Computed values

| formula | symmetry | case | functional | remark | result | experiment |
|---|---|---|---|---|---|---|
| FeNi<sub>7</sub> | Fm-3m | on the lattice of FePd7 | r2SCAN | - | mean nearest-neighbor separation 2.749 Å; average Ni-site bond length (12 nearest neighbors) 2.749 Å | - |
| Rb<sub>3</sub>BAs<sub>2</sub> | C2/c | - | PBEsol0 | - | theoretical smallest direct gap 3.041 eV | - |
| TiMo | Amm2 | - | PBEsol | - | room-temperature resistivity 34 uOhm cm | - |
| GeO<sub>2</sub> | I-4 | - | WC | - | theoretical smallest direct gap 3.974 eV | GeO2 (rutile, P42/mnm): band gap = 4.68 eV |
| BaMgOS | P6<sub>3</sub>mc | - | PBEsol | - | mean atomic volume 22 Å3/atom | - |
| Ta<sub>3</sub>Mo<sub>3</sub>Al<sub>2</sub>C<sub>4</sub> | P-3m1 | - | r2SCAN+SOC | - | mean density of states in a window of roughly ±0.4 eV centred on E<sub>F</sub> 0.451 states/eV per atom | - |
| monoclinic wolframite-type CuWO<sub>4</sub> | P2/c | +2% biaxial strain in the (010) plane | vdW-DF-cx | not the ground state; doubtful: the run may have ended in a false, metastable or unconverged electronic or spin state | mean density of states in a window of roughly ±0.4 eV centred on E<sub>F</sub> 0.416 states/eV per atom; max. atomic spin moment m<sub>s</sub> 0.000 Bohr magnetons | unstrained CuWO4 (triclinic cuproscheelite, P-1): ordered moment = 0.67 μB (for Cu) |
| Mg3Hf3Ir3In2Ga | Imm2 | - | PET-OMAD-S (machine-learned potential) | - | incompressibility 142 GPa | - |
| Hf<sub>2</sub>PdAu | Fm-3m | - | r2SCAN | - | mean density of states in a window of roughly ±0.2 eV centred on E<sub>F</sub> 0.969 states/eV per atom; Fermi-surface average of v<sub>F</sub> 4.630 10⁵ m/s | - |
| CaAl2Te2Se2 | Pnc2 | - | PBE0 | - | theoretical E<sub>gap</sub> 3.4 eV | - |
| C<sub>4</sub>SiGe<sub>5</sub> | Cm | - | PBEsol | - | mean atomic volume 13 Å3/atom | - |
| Mg<sub>4</sub>Cd<sub>2</sub>TeSe<sub>5</sub> | P1 | +1% uniaxial strain along [001] | PBEsol | - | theoretical smallest direct gap 1.574 eV | - |